Simulation summary

Sc2Rh3Au3 (Pmmm, no. 47) / r2SCAN (remark: the magnetic order is undecided) / maximum local moment m_max: 0.14 Bohr magnetons / absolute DOS spin polarization at E_F: 23 % / lowest energy among non-FM spin configurations, referenced to FM: 0.0 meV per magnetic atom
Fe3PdN (Pm-3m) / r2SCAN / maximum local moment m_max: 2.70 Bohr magnetons / magnetic polarization J: 1.80 T / absolute DOS spin polarization at E_F: 80 % / lowest energy among non-FM spin configurations, referenced to FM: 114.8 meV per magnetic atom
MnC6O2N6H8 (C2/m, no. 12) / r²SCAN+rVV10 / maximum local moment m_max: 4.20 Bohr magnetons / magnetic polarization J: 0.00 T / lowest energy among non-FM spin configurations, referenced to FM: -1 meV per magnetic atom
Mn2Sn3O8 (C2/m) / r²SCAN+U / maximum local moment m_max: 4.14 Bohr magnetons / magnetic polarization J: 0.00 T / lowest energy among non-FM spin configurations, referenced to FM: -1 meV per magnetic atom
RuVTe3 (P21/m, no. 11) / r²SCAN+rVV10 / maximum local moment m_max: 1.33 Bohr magnetons / magnetic polarization J: 0.00 T / absolute DOS spin polarization at E_F: 0.00 % / lowest energy among non-FM spin configurations, referenced to FM: -7 meV per magnetic atom
Mn2Fe21B6 (Fm-3m, no. 225) / r2SCAN (remark: the magnetic order is undecided) / maximum local moment m_max: 3.81 Bohr magnetons / magnetic polarization J: 1.61 T / absolute DOS spin polarization at E_F: 29 % / lowest energy among non-FM spin configurations, referenced to FM: -11 meV per magnetic atom
LuSc3Mn4Si4 (Pm, no. 6) / r2SCAN / maximum local moment m_max: 3.44 Bohr magnetons / magnetic polarization J: 0.00 T / absolute DOS spin polarization at E_F: 0.00 % / lowest energy among non-FM spin configurations, referenced to FM: -126 meV per magnetic atom
FeAl5 (I4/mcm, no. 140) / r2SCAN / maximum local moment m_max: 1.28 Bohr magnetons / magnetic polarization J: 0.00 T / absolute DOS spin polarization at E_F: 0.00 % / lowest energy among non-FM spin configurations, referenced to FM: -8 meV per magnetic atom
Fe3IrSi4 (R3) / r2SCAN (remark: the magnetic order is undecided) / maximum local moment m_max: 1.62 Bohr magnetons / magnetic polarization J: 0.00 T / absolute DOS spin polarization at E_F: 0.00 % / lowest energy among non-FM spin configurations, referenced to FM: -4 meV per magnetic atom
Cs2VF5 (P4/mmm, no. 123) / r²SCANh / maximum local moment m_max: 1.52 Bohr magnetons / magnetic polarization J: 0.00 T / lowest energy among non-FM spin configurations, referenced to FM: -10 meV per magnetic atom
Ag2MnSiSe4 (Pmn21) / HSE06 / maximum local moment m_max: 4.42 Bohr magnetons / magnetic polarization J: 0.00 T / lowest energy among non-FM spin configurations, referenced to FM: -3 meV per magnetic atom
AgTiF6 (P-1, no. 2) / r2SCAN / maximum local moment m_max: 0.61 Bohr magnetons / magnetic polarization J: 0.00 T / lowest energy among non-FM spin configurations, referenced to FM: -5 meV per magnetic atom
HfTaFe4 (P-3m1, no. 164) / r2SCAN / maximum local moment m_max: 2.58 Bohr magnetons / magnetic polarization J: 1.10 T / absolute DOS spin polarization at E_F: 31 % / lowest energy among non-FM spin configurations, referenced to FM: 21 meV per magnetic atom
SnVO2 (C2/m, no. 12) / r²SCAN+U (remark: the magnetic order is undecided) / maximum local moment m_max: 1.54 Bohr magnetons / magnetic polarization J: 0.00 T / absolute DOS spin polarization at E_F: 0.00 % / lowest energy among non-FM spin configurations, referenced to FM: -2 meV per magnetic atom
V4SiTe4Se4 (F-43m, no. 216) / r2SCAN / maximum local moment m_max: 1.89 Bohr magnetons / magnetic polarization J: 0.28 T / absolute DOS spin polarization at E_F: 94 % / lowest energy among non-FM spin configurations, referenced to FM: 15 meV per magnetic atom
Ba2CoGe2O7 (P-421m) / r²SCAN+U / maximum local moment m_max: 2.52 Bohr magnetons / magnetic polarization J: 0.00 T / lowest energy among non-FM spin configurations, referenced to FM: -3 meV per magnetic atom; vs observed: ordered moment = 2.7 μB (melilite type, orthorhombic Cmm2 description, single crystal, for Co, 4 K, spherical neutron polarimetry), saturation moment per atom = 0.2583 μB (in a saturating field, along c, 0.5 K, pulsed-field magnetization)
barium superoxide (Ba(O2)2) (C2/c, no. 15) / r2SCAN (remark: the magnetic order is undecided) / maximum local moment m_max: 0.42 Bohr magnetons / magnetic polarization J: 0.32 T / lowest energy among non-FM spin configurations, referenced to FM: 3 meV per magnetic atom
Fe3Pd4 (I4/mmm, no. 139) / r2SCAN / maximum local moment m_max: 3.30 Bohr magnetons / magnetic polarization J: 1.30 T / absolute DOS spin polarization at E_F: 59 % / lowest energy among non-FM spin configurations, referenced to FM: 9 meV per magnetic atom
YVFe11 (Imm2) / r2SCAN / maximum local moment m_max: 2.91 Bohr magnetons / magnetic polarization J: 1.68 T / absolute DOS spin polarization at E_F: 29 %
Li5Ni2Fe5O12 (C2, no. 5) / r2SCAN / maximum local moment m_max: 3.88 Bohr magnetons / magnetic polarization J: 0.49 T / lowest energy among non-FM spin configurations, referenced to FM: -109 meV per magnetic atom
FeNi8 (P-31m, no. 162) / r2SCAN / maximum local moment m_max: 3.10 Bohr magnetons / magnetic polarization J: 1.04 T / absolute DOS spin polarization at E_F: 69 % / lowest energy among non-FM spin configurations, referenced to FM: 38 meV per magnetic atom
Sc5Si2Te2 (Cmce, no. 64) / r2SCAN / maximum local moment m_max: 0.39 Bohr magnetons / magnetic polarization J: 0.12 T / absolute DOS spin polarization at E_F: 6 %
fct CoPt / r2SCAN / maximum local moment m_max: 2.20 Bohr magnetons / magnetic polarization J: 1.07 T / absolute DOS spin polarization at E_F: 59 % / lowest energy among non-FM spin configurations, referenced to FM: 25 meV per magnetic atom; vs observed: ordered moment = 1.7 μB (for Co, on a powder), net moment = 1.2 μB/atom
CuNiSe2 (P-1, no. 2) / r2SCAN / maximum local moment m_max: 0.55 Bohr magnetons / magnetic polarization J: 0.00 T / absolute DOS spin polarization at E_F: 0.00 % / lowest energy among non-FM spin configurations, referenced to FM: -4 meV per magnetic atom